Simulation summary

Formula	Symmetry	Case	experiment	Functional	Remark	Result
SiMoO₅	C2/c	-	-	DFT-HSE06	-	highest zone-centre vibration of the computed cell 1097 cm⁻¹
ZrSnS3Te	P3m1	-	-	r²SCAN+rVV10	-	volume 25.3 Å³ per atom
Cu₃SeF₂	Immm	-	-	SevenNet-0 (machine-learned potential)	doubtful: it relaxed to a cell whose proportions differ from the given one's by over 8%	lowest optical phonon at the zone centre (negative if imaginary) -79.21 cm⁻¹
YGaH6	R-3m	-	-	DFT (LDA)	-	density of states within about 0.2 eV of the Fermi level 0.106 states/eV per atom
NbTaAu₃Ag₃S₈	C222	-	-	r²SCAN-L	-	hole mass (harmonic mean over directions) 0.682 m_e; energy of mixing from Ag6TaNbS8 and Au6TaNbS8 in the P-4m2 structure 2.172 meV/atom
A15 IrTi₃	-	+3.6% biaxial strain in the (001) plane, other dimensions held	-	SevenNet-l3i5 (machine-learned potential)	without LO-TO splitting	highest zone-center phonon 309 cm⁻¹
BaMgAu2In2	P-3m1	-	-	PET-MAD-S 1.6 (machine-learned potential)	-	lowest optical phonon at the zone centre (negative if imaginary) 40.98 cm⁻¹
hexagonal Gd2O2S	P-3m1	-	ordered moment = 6.78 μB (powder, for Gd, 1.8 K, magnetisation plateau above 12 T)	RS-DDH	-	largest spin moment on one atom 6.929 μB